Simulation summary

[MACE-MPA-0 (machine-learned potential)] Mg4SSe2Te (#121): polycrystalline shear modulus in the Voigt-Reuss-Hill approximation = 17.30 GPa, aggregate Young's modulus Y (VRH) = 46.21 GPa, elastic stiffness coefficient c11 = 60.51 GPa, elastic stiffness coefficient c12 = 40.10 GPa, elastic stiffness coefficient c13 = 40.14 GPa, elastic stiffness coefficient c33 = 59.63 GPa
[SevenNet-l3i5 (machine-learned potential)] DyLuPt2Bi2 (#115), 1 + 1 superlattice: atomic volume = 25 Å^3/atom
[PET-OMat-S (machine-learned potential)] ordered InP0.5Sb0.5 (#115): atomic volume = 31 Å^3/atom
[PBE+D3(BJ)] WSTe, 2D form (remark: doubtful): electron affinity (EA) = 3.0 eV
[PBE+D3(BJ)] NbSe2, 2D form, two layers, turned 180°, Se over a hollow: cell length a = 3.422 Å, mean NN distance = 2.592 Å, z_max − z_min of the atomic positions = 9.494 Å, vertical separation of the two layer centers = 6.119 Å
[DFT-PBE] In (#194): calculated band gap E_g = 0.0 eV [experimental value: In (I4/mmm): band gap = 0 eV (a metal, no gap)]
[vdW-DF-cx] Cd3SSeTe (#8) (remark: doubtful): harmonic mean of the directional hole effective masses = 0.168 m0
[DFT (LDA)] BiSbSeTe2, sheet, two layers, turned 180°, Te over Sb (remark: doubtful): IP = 5.2 eV
[optB88-vdW] CaCl2, 2D form, two layers, parallel, Cl over Cl: IP = 8.2 eV
[PET-OMAD-S (machine-learned potential)] Al4P3N (#38): atomic volume = 18 Å^3/atom
[SevenNet-0 (machine-learned potential)] BaSrHfSnO6 (#166), 2 + 2 superlattice: B_0 = 149 GPa
[DFT-PBE] In2GaAlO6 (R3): calculated band gap E_g = 2.0 eV
[SevenNet-0 (machine-learned potential)] CoCuIn (P3m1): polycrystalline shear modulus in the Voigt-Reuss-Hill approximation = 40.24 GPa, aggregate Young's modulus Y (VRH) = 110.0 GPa, elastic stiffness coefficient c11 = 232.1 GPa, elastic stiffness coefficient c12 = 163.5 GPa, elastic stiffness coefficient c13 = 76.17 GPa, elastic stiffness coefficient c33 = 186.3 GPa
[PET-OMAD-S (machine-learned potential)] α-Zr (#194): atomic volume = 22 Å^3/atom [experimental value: volume = 23.28 Å³/atom (diffraction)]
[PET-MAD-S 1.6 (machine-learned potential)] Al3Ga3P2As2Sb2 (Pc), 2 + 2 superlattice: atomic volume = 24 Å^3/atom
[DFT-PBE] MgZnSSe (#6), 1 + 1 superlattice: volumetric mass density = 3.573 g/cm³, mean NN distance = 2.423 Å, cell length a = 6.599 Å, unit cell dimension b = 4.041 Å, c lattice constant = 6.998 Å, β (conventional cell) = 90.05 °
[DFT (LDA)] Sb2SeTe2, 2D form, two layers, turned 180°, Te over Se: calculated band gap E_g = 0.3 eV
[DFT-PBE] Al2Ga2PAs2Sb (#38), 1 + 1 superlattice (remark: doubtful: the gap is so narrow that the bands may be inverted): harmonic mean of the directional hole effective masses = 0.118 m0
[PET-MAD-S 1.6 (machine-learned potential)] BInP2 (P-4m2): Debye characteristic temperature from elastic data = 462.3 K
[DFT-PBEsol] BaPbTi2O6 (Pmm2), 1 + 1 superlattice: effective mass of electrons = 0.73 m0
[DFT-PBEsol] In6PNAs4 (#25), 2 + 2 superlattice: atomic volume = 25 Å^3/atom
[DFT-PBE] Sc2Ta2AuAg (#8): atomic volume = 19 Å^3/atom
[DFT (LDA)] Mo2TeSSe2 (#160), 1 + 1 superlattice (remark: doubtful: it includes the strain energy of another functional's geometry): ΔH_f = -0.7 eV atom⁻¹
[PET-OMat-S (machine-learned potential)] LaNiC2 (Amm2): atomic volume = 14 Å^3/atom
[DFT-PBE] La4Sb2F4BrCl (#25), 1 + 1 superlattice: B_0 = 57 GPa
[DFT-PBE] CoPt (#129), 2 + 2 superlattice: atomic volume = 13 Å^3/atom [experimental value: CoPt (P4/mmm): volume = 13.34 Å³/atom (diffraction)]
[AM05] HfTiSi2O8 (#65), 1 + 1 superlattice: harmonic mean of the directional hole effective masses = 1.781 m0
[rev-vdW-DF2] NbW2CrAsP (#6), 2 + 2 superlattice: mean density of states in a window of roughly ±0.4 eV centred on E_F = 0.569 states/eV per atom
[DFT-PBE] FeMo (#123), 3 + 3 superlattice: mean density of states in a window of roughly ±0.4 eV centred on E_F = 0.818 states/eV per atom, electron spin polarization in an energy window around E_F = -7.05 %, largest local spin magnetic moment μ_spin = 2.566 Bohr magnetons, intraband plasma frequency ω_p (isotropic average) = 4.999 eV, unscreened plasma energy in the basal plane = 5.012 eV, c-axis Drude plasma frequency = 4.974 eV
[DFT-PBEsol] Mn2CuCoSn2 (#187): net magnetic moment μ = 1.2 μB/atom
[DFT-PBEsol] ordered Sn0.5Ge0.5S (#36): calculated band gap E_g = 0.6 eV
[rVV10] TaNbMo2S8 (Pm), 1 + 1 superlattice: mean density of states in a window of roughly ±0.4 eV centred on E_F = 0.535 states/eV per atom, polycrystalline shear modulus in the Voigt-Reuss-Hill approximation = 32.59 GPa, aggregate Young's modulus Y (VRH) = 81.71 GPa, Poisson's ratio (Voigt–Reuss–Hill average) = 0.254